PET-OMAD-S (machine-learned potential) predicts that Ge5SeTe4 (space group R3m) has a volume of 28.0 Å³/atom.
DFT-LDA gives ordered Mg0.5Zn0.5O (space group Cm, No. 8) (+1% biaxial strain in the (010) plane) a volume of 11.7 Å³/atom.
DFT (PBEsol) predicts that Y2O2Se (space group I4/mmm, No. 139) (at 1.5 GPa) has a volume of 16.9 Å³/atom.
SevenNet-l3i5 (machine-learned potential) predicts that VHfN2 (space group Ama2, No. 40) has a volume of 10.4 Å³/atom.
PBE+D3(BJ) predicts that ordered Ge0.5Si0.5C (space group P-6m2, No. 187) has a volume of 14.5 Å³/atom.
MACE-MPA-0 (machine-learned potential) gives ordered Cs0.5K0.5Cl (space group R-3m, No. 166) (at 6 GPa) a volume of 29.9 Å³/atom.
MACE-MPA-0 (machine-learned potential) gives HfZrTi2Se8 (space group Pm) a volume of 22.4 Å³/atom.
RPBE predicts that rock-salt RbCl (space group Fm-3m, No. 225) has a volume of 41.2 Å³/atom. Experiment gives RbCl (Fm-3m) a volume of 35.60 Å³/atom (diffraction).
DFT (PBEsol) predicts that PdPt7GeSi7 (space group Pm, No. 6) (+2% biaxial strain in the (001) plane) has a volume of 15.3 Å³/atom.
optB88-vdW gives RhRu (space group R-3m, No. 166) a volume of 14.0 Å³/atom.
DFT (PBE) gives PtNiSi2 (space group Pmc21) a volume of 13.8 Å³/atom.
PET-MAD-S 1.6+D3(BJ) (machine-learned potential) gives InS (space group R3m, No. 160) a volume of 26.2 Å³/atom. When InS (Pnnm) is measured, the volume is 23.29 Å³/atom (diffraction).
SevenNet-0 (machine-learned potential) gives Nb5TaAs2P4 (space group Imm2, No. 44) a volume of 16.8 Å³/atom.
DFT (PBE) predicts that SnGaZn3Pt3 (space group Amm2, No. 38) has a volume of 16.2 Å³/atom.
PBE+U predicts that NiYBaO4 (space group Pnma, No. 62) has a volume of 13.5 Å³/atom.
r2SCAN meta-GGA gives hcp Co a volume of 10.6 Å³/atom. In experiments on Co (P63/mmc), the volume is 11.07 Å³/atom (diffraction).